Computed values

monoclinic O2 Si1 [P2₁] / HISS / calculated band gap: 8.39 eV; vs observed: O2 Si1 (amorphous, fused silica): band gap 8.9 eV
tetragonal ordered Zr₀.₅Ti₀.₅TaSi [P4mm] / PET-MAD-S 1.6 (machine-learned potential) / volume: 17.4 Å³ per atom
Cd1 Te1, +1.6% uniaxial strain along [110] / HSE06 hybrid DFT / volume: 35.5 Å³ per atom; vs observed: unstrained Cd1 Te1 (F-43m): volume 34.01 Å³/atom (diffraction)
hexagonal C2 Ge1 S1 Ti4 [P6̄m2] / DFT-LDA / volume: 12.3 Å³ per atom
tetragonal C1 N3 Nb1 Ti3 [P4/mmm] / GFN1-xTB (tight binding) / volume: 8.8 Å³ per atom
tetragonal Ag1 Ca3 Mg2 [P4/mmm], on the lattice of Ca3AgIn2 / r2SCAN meta-GGA / density of states within about 0.2 eV of the Fermi level: 0.762 states/eV per atom / Drude plasma energy (mean over directions): 5.394 eV / Drude plasma energy (in the basal plane): 5.455 eV / Drude plasma energy (along c): 5.271 eV / resistivity times mean free path, ρλ (mean over directions): 11.67 10⁻¹⁶ Ω m² / resistivity times mean free path, ρλ (in the basal plane): 11.46 10⁻¹⁶ Ω m²
rhombohedral F6 P1 Tl1 [R3̄m] / HSE06 hybrid DFT / calculated band gap: 7.50 eV
CaF2-type CrO₂ / DFT-LDA / formation energy: -2.00 eV per atom; vs observed: CrO2 (P42/mnm): formation enthalpy -596.6 kJ/mol (298 K)
orthorhombic Cr2 Mn1 Mo3 V6 [Cmmm], +1.2% uniaxial strain along [010] / r2SCAN meta-GGA (remark: without LO-TO splitting) / highest zone-center phonon: 338 cm⁻¹
Ca2Co3Au [R-3m] / DFT (PBEsol) (remark: without LO-TO splitting) / highest zone-center phonon: 242 cm⁻¹
trigonal Al1 N3 P3 Sb5 [P3m1] / DFT-LDA (remark: doubtful: it includes the strain energy of another functional's geometry) / formation energy: 0.22 eV per atom
tetragonal As1 Cu1 Na1 O4 [I4̄] / MACE-MPA-0 (machine-learned potential) / formation energy: -1.34 eV per atom
CdZn2S3 [Cc], at 2 GPa / PET-OMat-S (machine-learned potential) / volume: 21.4 Å³ per atom
monoclinic K1 Na1 O2 Zn1 [C2/c] / HSE06 hybrid DFT (remark: without LO-TO splitting) / highest zone-center phonon: 539 cm⁻¹
tetragonal Mn1 Na1 Se2 [I4̄m2] / DFT-LDA / formation energy: -0.43 eV per atom
trigonal Al2 In1 N3 [P3m1], -2% uniaxial strain along [0001] / DFT (PBEsol) / energy relative to the unstrained cell: 5.268 meV/atom / uniaxial stress, positive in tension: -6.841 GPa